First-principles data

Q: What does HISS give for monoclinic N [C2/c]?
A: The calculated minimum vertical band gap is 10.88 eV.
As measured, N2 (Pa-3) has an optical gap of 8.5 eV (film, 6 K, VUV absorption).

Task: estimate the MN15 result for tetragonal Ca3STe2 [I4/mmm].
Answer: calculated minimum vertical band gap 3.848 eV